MoPF (P-6m2, hexagonal) by PBE+D3(BJ) → net magnetic moment 0.10 μB/atom
B1 titanium carbide by PBEsol → volume 9.9 Å³/atom; vs lab value: volume = 10.13 Å³/atom (diffraction)
Fe2CoPtNi8 (Amm2, orthorhombic) by EAM (force field) → shear modulus (Hill average) 70.30 GPa, Young's modulus (Hill average) 186.5 GPa
In3ScO6 (R3) by PBEsol → density 6.449 g/cm³, mean distance to the nearest neighbour 2.104 Å, lattice constant a 5.464 Å, lattice constant c 14.50 Å, mean distance from the Sc site to its 6 nearest neighbours 2.129 Å
InGaO3 (Cm, monoclinic), +3% uniaxial strain along [010] by PBEsol → hole mass (harmonic mean over directions) 2.012 m_e, energy relative to the unstrained cell 6.527 meV/atom, uniaxial stress, positive in tension 5.905 GPa
Ca3Ni2Al7 (R-3m) by PBE → lattice constant a 5.550 Å, lattice constant c 25.49 Å
GaB2As3 (Imm2), +1% biaxial strain in the (001) plane by PBE → calculated smallest direct gap 0.828 eV
Mn2CoNi (P4/mmm, tetragonal) by MEAM (force field) (remark: doubtful: it relaxed to a cell whose proportions differ from the given one's by over 8%) → elastic constant C11 110.0 GPa, elastic constant C12 225.7 GPa, elastic constant C13 156.1 GPa, elastic constant C33 216.3 GPa, elastic constant C44 88.78 GPa
CuAlSi2O6 (C2/c, monoclinic) by PBE → volume 14.1 Å³/atom
β-silicon carbide, +3% uniaxial strain along [110] by LDA → calculated band gap 1.04 eV; vs lab value: unstrained SiC (3C, zincblende, F-43m): band gap = 2.4 eV (298 K)
Ru3Pt (Pmm2, orthorhombic), +1.6% uniaxial strain along [010], other dimensions held by PET-OMat-S (machine-learned potential) → energy relative to the unstrained cell 5.486 meV/atom, uniaxial stress, positive in tension 7.639 GPa
LaLuAl2O6 (R32, rhombohedral), +3% biaxial strain in the (0001) plane, other dimensions held by PBE → hole mass (harmonic mean over directions) 0.919 m_e, mean in-plane stress, positive in tension 13.04 GPa
PtCu4 (Immm, orthorhombic) by WC (remark: doubtful: it includes the strain energy of another functional's geometry) → formation energy -0.07 eV/atom
CoP (cobalt monophosphide) (P63/mmc, hexagonal) by PET-OMat-S (machine-learned potential) → formation energy -0.51 eV/atom; vs lab value: CoP (Pnma): formation enthalpy = -125.6 kJ/mol (298 K, relative to white phosphorus)
ordered Hf0.5Ti0.5O2 (P21/m, monoclinic), +2.4% biaxial strain in the (010) plane by PBE → lattice constant a 6.237 Å, lattice constant b 3.585 Å, lattice constant c 7.093 Å, density 6.548 g/cm³, mean distance to the nearest neighbour 1.921 Å, shortest distance from Ti to its first shell of neighbours 1.757 Å; vs lab value: unstrained Hf0.5Ti0.5O2 (Pbcn): density = 7.21 g/cm³
Pt3PdSi4 (Pm) by PBE → mean distance from the Pd site to its 10 nearest neighbours 2.691 Å
AsGa3N4 (P3m1) by revPBE+D3(BJ) → volume 12.5 Å³/atom
Sr2BiTaO6 (Pmm2, orthorhombic) by WC → formation energy -2.63 eV/atom
ordered W0.5Mo0.5Se2 (P-6m2, hexagonal) by PBE+D3(BJ) → volume 19.8 Å³/atom
Sc2In3AlN6 (Pm, monoclinic), -1% uniaxial strain along [100] by r²SCAN → lattice constant a 5.464 Å, lattice constant b 3.219 Å, lattice constant c 7.860 Å, density 6.551 g/cm³, mean distance to the nearest neighbour 2.205 Å, shortest distance from N to its first shell of neighbours 2.131 Å
Ga4TeSe2S (P3m1) by MACE-MPA-0+D3(BJ) (machine-learned potential) (remark: without LO-TO splitting) → highest zone-center phonon frequency 295 cm-1
Mg3GaAlO6 (R3m, rhombohedral), +1.5% uniaxial strain along [0001] by PBE (remark: doubtful) → hole mass (harmonic mean over directions) 2.752 m_e
InAlNSb (R3m) by PBE (remark: doubtful) → mean Fermi velocity 4.336 10⁵ m/s, resistivity times mean free path, ρλ (along c) 54.77 10⁻¹⁶ Ω m²
ordered Hf0.5Zr0.5N (P4/mmm, tetragonal) by PBE → formation energy -1.75 eV/atom
In2Al4N5P (P3m1, trigonal) by optB88-vdW → calculated band gap 0.00 eV
AlPO4 (I-4) by GW (G0W0 from PBE) → calculated band gap 8.95 eV; vs lab value: AlPO4 (phase not stated): optical gap = 8.1 eV
B2 W0.5Mo0.5, -0.75% biaxial strain in the (001) plane by PET-MAD-S 1.6 (machine-learned potential) (remark: without LO-TO splitting) → highest zone-center phonon frequency 181 cm-1
KLaTiNbO6 (F-43m, cubic) by PBEsol → density of states within about 0.2 eV of the Fermi level 0.207 states/eV per atom
In3GaSe4 (P3m1), -1% biaxial strain in the (10-10) plane by MACE-MPA-0+D3(BJ) (machine-learned potential) → volume 28.4 Å³/atom
NiAs-type palladium antimonide, +1.5% biaxial strain in the (10-10) plane by MACE-MPA-0 (machine-learned potential) → lowest optical phonon at the zone centre (negative if imaginary) 68.23 cm⁻¹
WAg (Cmmm, orthorhombic), at 7.5 GPa by PBEsol → longest distance from W to its first shell of neighbours 3.175 Å, change in volume -3.556 %
Fe2CoPd (P4/mmm), -1.5% biaxial strain in the (001) plane by PBEsol → net magnetic moment 1.88 μB/atom